HSE06 hybrid DFT predicts that BiI6Li2Y (P21/m) has a calculated least direct gap of 1.63 eV. r2SCAN meta-GGA predicts that CsK4Br5 (I4/mmm) has a calculated least direct gap of 4.89 eV. HSE06 hybrid DFT predicts that Al2CuN4P (I-4) has a calculated least direct gap of 4.13 eV. HSE06 hybrid DFT predicts that INaO2Tl4 (I4/mcm) has a calculated least direct gap of 1.53 eV. HSE06 hybrid DFT gives Ca2GeSiN4 (I-4) a calculated least direct gap of 5.05 eV and a density of 3.92 g/cm³. HSE06 hybrid DFT predicts that Cl2Hg3 (I4/mmm) has a calculated least direct gap of 2.44 eV. r²SCAN+rVV10 gives Li6NBr3 (Fm-3m) a calculated least direct gap of 2.88 eV. HSE06 hybrid DFT gives Ti2SeS3 (Pm) a calculated least direct gap of 0.48 eV. HSE06 hybrid DFT gives ISbSr2 (R3m) a calculated least direct gap of 1.94 eV. HSE06+D3 gives NbO4V (I41md) a calculated least direct gap of 2.42 eV and a density of 5.33 g/cm³. r2SCAN meta-GGA predicts that Li2O4ScY (I-4m2) has a calculated least direct gap of 4.82 eV. HSE06 hybrid DFT gives Li2O2 (P-6m2) a calculated least direct gap of 4.50 eV. Experiment gives Li2O2 (P63/mmc) an optical gap of 3.0 eV (powder, 295 K, UV/Vis diffuse reflectance).